Ni3Pt3P2 in No. 115 by vdW-DF-C09 => enthalpy of formation -0.10 eV atom⁻¹
PbSiSb2 in No. 160, on the lattice of PbSiBi2 by PBEsol => DOS near EF (about ±0.2 eV) 0.467 states/eV per atom
Li6CoCl8 in Fm-3m by SevenNet-0 (machine-learned potential) => V/N 18.2 A^3/atom [experiment: volume 17.99 Å³/atom (diffraction)]
Mo2W2TaC5 in No. 156, P3m1 order with 7% unlike pairs by PET-MAD-S 1.6 (machine-learned potential) => bulk modulus B0 292 GPa
cubic perovskite AlYO3, at 5 GPa by SevenNet-0+D3(BJ) (machine-learned potential) => V/N 9.8 A^3/atom [experiment: AlYO3 (P63/mmc) at ambient pressure: volume 12.34 Å³/atom (diffraction)]
CaGa4O7 in C2/c by PBE+D3 (remark: doubtful) => directionally averaged hole effective mass (harmonic mean) 1.761 m_e
ordered Ge0.5Si0.5O2 in No. 65 by GW (G0W0@PBEsol) => computed bandgap energy 5.57 eV
AlSbO4 in No. 20, at 1.5 GPa by PBE => computed direct band gap 2.603 eV
Fe4Ru4La3B6 in No. 42 by PET-OMat-S (machine-learned potential) => bulk modulus B0 173 GPa
Ni2PdSn in F-43m by WC => lowest zone-center optical phonon frequency (negative if imaginary) 147.5 cm^-1
NiPtSi in No. 216, at 5 GPa by AM05 => V/N 13.9 A^3/atom
SnHfS4 in No. 164 by LDA => directionally averaged hole effective mass (harmonic mean) 0.770 m_e
Sn2Cu2Th in No. 129, +2% biaxial strain in the (001) plane by optB86b-vdW (remark: doubtful) => DOS near EF (about ±0.2 eV) 0.353 states/eV per atom
ScMnC2 in R-3m by PBEsol => V/N 9.9 A^3/atom
Mg4TiSiO8 in F-43m by PBE0 => computed direct band gap 7.256 eV
ordered CdSnS1.5Te0.5 in No. 156 by PBEsol => DOS near EF (about ±0.2 eV) 0.067 states/eV per atom
GeSSe in P3m1 by MACE-MPA-0+D3(BJ) (machine-learned potential) => V/N 21.0 A^3/atom
FeMn2Ag3O6 in No. 164 by PBE+U => enthalpy of formation -1.34 eV atom⁻¹
Sb2Te3, ultrathin sheet by r2SCAN+D3(BJ) => electron affinity χ 4.16 eV
4H-SiC, -0.75% biaxial strain in the (0001) plane by CHGNet 0.3.0+D3(BJ) (machine-learned potential) => elastic strain energy 1.351 meV per atom, mean in-plane stress σ∥ (positive = tensile) -3.085 GPa
Ba3ZrHf2O9 in Cmmm by PBEsol => computed bandgap energy 3.28 eV
SnSi11 in Pmm2 by PET-OMAD-S (machine-learned potential) => enthalpy of formation 0.04 eV atom⁻¹
Ir2Pd in I4/mmm, +1.6% biaxial strain in the (001) plane, other dimensions held by LDA => DOS near EF (about ±0.2 eV) 1.296 states/eV per atom, mean Fermi velocity ⟨vF⟩ 4.048 10⁵ m/s
Au2AgN in No. 123 by PET-OMat-S (machine-learned potential) (remark: without LO-TO splitting) => highest optical phonon frequency at Γ 472 cm^-1
Mg2Li in No. 189 by PBEsol => theoretical density 1.443 g/cc, avg. NN distance rNN 3.084 Å, unit cell dimension a 5.434 Å, cell parameter along the c axis 5.001 Å, shortest Mg–X distance (X any atom) 3.080 Å
ReMoS4, ultrathin sheet, -0.8% biaxial strain in its plane by PET-OMAD-S (machine-learned potential) => lowest zone-center optical phonon frequency (negative if imaginary) 105.3 cm^-1
B2NAs in No. 115, -1% uniaxial strain along [001] by WC => computed bandgap energy 0.00 eV
alpha-MgCl2 by rVV10 => computed bandgap energy 5.14 eV [experiment: band gap 9.2 eV]
MnBaSb2 in No. 139, +2.4% biaxial strain in the (100) plane by r2SCAN => largest on-site spin moment 4.049 μB [experiment: MnBaSb2 (I4/mmm): ordered moment 3.95 μB (for Mn, at 4 K, by neutron diffraction, on a single crystal)]
Ni4PtFe in No. 156, +0.5% biaxial strain in the (0001) plane by PBEsol => strain component in the direction normal to (0001) -0.389 %
Mg5Cd2O7 in C2/m by optB86b-vdW => directionally averaged hole effective mass (harmonic mean) 1.496 m_e
Sc2MgC2 in No. 187 by PBE (remark: without LO-TO splitting) => highest optical phonon frequency at Γ 578 cm^-1